compound & symmetry & theory & theoretical smallest direct gap [eV] & experiment \\
\hline
ZnSnO$_3$ & R32, No. 155 & HISS & 4.122 & ZnSnO3 (R-3): optical gap = 3.7 eV (at an unstated temperature, by optical absorption) \\
ordered Cd$_{0.5}$Zn$_{0.5}$Te & Pmc2$_1$, No. 26 & rev-vdW-DF2 & 0.742 & - \\